rSCAN gives Zn_Pt in orthorhombic PtRu3 [Pmm2] (doped with 25% zinc) a DOS within ~0.4 eV of E_F of 0.979 states/eV per atom.
DFT-PBEsol gives the (001) face of tetragonal GaLiO2 [P4_12_12] (9.6 Å slab) an ionization potential of 6.38 eV.
HSE06@PBE gives the (010) face of monoclinic GaInN2 [Cm] (15.1 Å slab) a computed band gap of 1.78 eV. When In0.5Ga0.5N (alloy, wurtzite, P63mc) is measured, the band gap is 1.75 eV (film, 295 K, optical absorption).
optB88-vdW gives an atomically thin sheet of 3R-WS2 [R3m] (layer count 2) (remark: doubtful) an ionization potential of 5.61 eV. Measurements on WS2 (R3m) find an ionisation energy of 5.74 eV (film, 1 layer).
PBE+D3 predicts that trigonal LiAg2Cl2Br [P3m1] (remark: doubtful: it includes the strain energy of another functional's geometry) has a heat of formation of -1.03 eV per atom.
PET-OMat-S (machine-learned potential) predicts that AgCuAl [C2/m] has a G_VRH of 37.72 GPa and a Hill-averaged Young's modulus of 100.8 GPa.
rVV10 gives a sheet of WMoTe4 [Pmmn] (1 layer) a heat of formation of 0.03 eV per atom.
LAK gives tetragonal Cu3SbSe4 [I-42m] (remark: doubtful: the average over energy may be far from the value at the Fermi level itself, and can even change the other way) a DOS within ~0.4 eV of E_F of 0.302 states/eV per atom.
PBEsol0 gives neutral V_Zr in orthorhombic Zr2TiHfO8 [C222] (36 atoms/cell) a computed maximum bandgap in the neighbourhood of the Fermi energy of 1.928 eV, a computed highest occupied to lowest unoccupied eigenvalue gap of 1.221 eV, a total magnetic moment per cell of 4 Bohr magnetons and a maximum site-projected spin moment of 0.918 Bohr magnetons.
DFT (LDA) predicts that the (11-20) surface of PbSnSb2 [P-6m2] (7.7 Å film) has a computed band gap of 0.00 eV.
optB88-vdW gives the (001) face of monoclinic NiCoGeSi [P2_1/m] (17.8 Å slab) a computed band gap of 0.00 eV.
revPBE gives the (100) surface of Pt2GeSi [Pmn21] (7.2 Å film) a WF of 4.64 eV.